DFT results

compound; space group; system; method; remark; result; experimental value
Al3PAs2; I-4m2; -; GW (G₀W₀@PBEsol); -; theoretical smallest direct gap 2.292 eV; -
Y2AuIn8; P4/mmm; -; r2SCAN+D3(BJ)-ATM; -; mean density of states in a window of roughly ±0.4 eV centred on EF 0.382 states/eV per atom; -
ScTi2Co3; P4/mmm; -; rVV10; -; net spin moment 0.33 μ_B/atom; -
Ti2MoAl3; Cmmm; (100) surface, 6.1 Å thick film; DFT (r2SCAN); -; specific surface energy 1.84 J/m2; -
InGa2TeSe2; Cm; -; r2SCAN+D3(BJ); -; hole conductivity effective mass (directional harmonic mean) 0.269 m₀; -
RbKNaSb; P-3m1; -; MACE-MPA-0 (machine-learned potential); -; lowest optical phonon frequency at Γ (imaginary shown as negative) 35.92 cm⁻¹; -
Sr2AuIn3; Cm; -; mBEEF; -; mean density of states in a window of roughly ±0.4 eV centred on EF 0.442 states/eV per atom; -
SnSSe; P63mc; ultrathin sheet, thickness of 4 layers; PBE0@PBE; -; theoretical bandgap energy 1.59 eV; SnSSe (alloy, P-3m1): band gap = 1.59 eV (nanostructure, diffuse reflectance)
MgHfNiZn; F-43m; (110) surface, 11.1 Å film; DFT (LDA); -; work function Φ 4.26 eV; -
Zr3O; R-3c; Se_{O}, 1 out of 8; vdW-DF-cx; -; mean density of states in a window of roughly ±0.4 eV centred on EF 0.672 states/eV per atom; -
Sc4Ru3Fe; I4/mmm; -; hybrid DFT (HSE06); -; "mean density of states in a window of roughly ±0.2 eV centred on EF 0.453 states/eV per atom; spin polarization P close to the Fermi level -6.68 %; largest on-site spin moment 3.087 μ_B"; -
BaZrPd2Sb2; P-3m1; (11-20) surface, 9.1 Å film; r2SCAN+SOC; doubtful: it includes the strain energy of another functional's geometry; specific surface energy 0.84 J/m2; -
Ni3GeSi2; -; film, in (001) orientation,, t_film ≈ 8 Å, surface ∥ parent {101}_tet; HSE12s; doubtful; work function Φ 4.64 eV; -
CoPt; R3m; (11-20) surface, 4.0 Å thick film; BEEF-vdW; -; "mean density of states in a window of roughly ±0.2 eV centred on EF 1.332 states/eV per atom; spin polarization P close to the Fermi level -63.95 %; largest on-site spin moment 2.066 μ_B"; -
Zr5Ru6Al; Immm; neutral Ru_{Zr} (site 3 of 3), relative to the pure elements, supercell of 24 atoms; PET-OMAD-S (machine-learned potential); -; formation energy 2.94 eV; -
WSi2C3; Imm2; (100) surface, 4.6 Å thick film; DFT (r2SCAN); -; specific surface energy 1.96 J/m2; -
BeCu2SnTe4; I-4; S_{Te}, 1 out of 16; hybrid DFT (HSE06); -; "theoretical widest band gap in the vicinity of the Fermi level 0.887 eV; theoretical energy gap between occupied and unoccupied states 0.887 eV"; -
NiAu2; I4/mmm; (110) surface, 4.0 Å thick film; DFT (LDA); -; "mean density of states in a window of roughly ±0.2 eV centred on EF 1.542 states/eV per atom; spin polarization P close to the Fermi level -68.78 %; largest on-site spin moment 0.445 μ_B"; -
rutile GeO2; P42/mnm; (100) surface, 11.1 Å film; rSCAN; -; electron affinity (EA) 6.10 eV; -
4H-zinc monosulfide; -; As_{Zn} (site 2 of 2), 1 out of 16; PBEsol+D3; doubtful: it includes the strain energy of another functional's geometry; energy of substitution 3.81 eV; -
dinickel orthosilicate spinel; -; Au_{Ni}, 1 out of 16; PBEsol+SOC; -; "total spin moment ms of the cell 29.02 μ_B; largest on-site spin moment 1.553 μ_B; largest absolute orbital contribution to an atom's magnetic moment 0.326 μ_B"; -
SiS2; Pna21; (100) surface, 11.7 Å film; DFT (LDA); -; electron affinity (EA) 5.07 eV; -
VNbO4; I41/a; (001) surface, 5.1 Å film; BEEF-vdW; -; work function Φ 4.94 eV; -
AgInTe2; Pna21; Pb substituting for In, 1 in 8; AM05; doubtful; "total spin moment ms of the cell 0.454 μ_B; largest on-site spin moment 0.047 μ_B"; -